Simulation summary

crystal & space group & theory & remark & result & measured \\
\hline
cubic ScF$_3$ & Pm-3m, cubic & PET-OMat-S (machine-learned potential) & - & volume 17 Å³ per atom & volume 16.15 Å³/atom (300 K, diffraction) \\
orthorhombic Pt$_5$Cu & Cmmm, orthorhombic & EAM (force field) & - & volume 14 Å³ per atom & - \\
orthorhombic Pb$_3$GeSn$_2$S$_2$Se$_4$ & Amm2, orthorhombic & HSE06 hybrid DFT & doubtful: it includes the strain energy of another functional's geometry & energy of mixing from Pb2SnSSe2 and Ge2SnSSe2 in the I4mm structure -3.510 meV/atom & - \\
trigonal BeCd$_2$Te$_3$ & P3m1, trigonal & DFT (PBEsol) & - & volume 30 Å³ per atom & - \\
tetragonal CaZnCu & P4/nmm, tetragonal & r2SCAN+rVV10 & doubtful: it includes the strain energy of another functional's geometry & energy of formation -0.2 eV per atom & - \\
monoclinic SnSi$_4$ & C2/m, monoclinic & GFN1-xTB (tight binding) & - & volume 24 Å³ per atom & - \\
LiFeF6 & R-3 & HSE06 hybrid DFT & - & energy of formation -2.1 eV per atom & - \\
orthorhombic Sr$_2$Cu$_3$AgTe$_4$ & C222, orthorhombic & PET-OMat-S (machine-learned potential) & - & energy of formation -0.6 eV per atom & - \\
Mn5Hg2S6Se & Imm2 & r2SCAN meta-GGA & not the ground state & largest spin moment on one atom 4.487 μB & - \\
triclinic NBrCl & P-1, triclinic & MS-PBEl & doubtful & hole mass (harmonic mean over directions) 2.086 m_e & - \\
orthorhombic K$_2$TaNbO$_6$ & Imm2, orthorhombic & HSE06 hybrid DFT & - & calculated smallest direct gap 3.421 eV & - \\
trigonal Cd$_2$STe & P3m1, trigonal & SCAN & - & calculated band gap 0.4 eV & - \\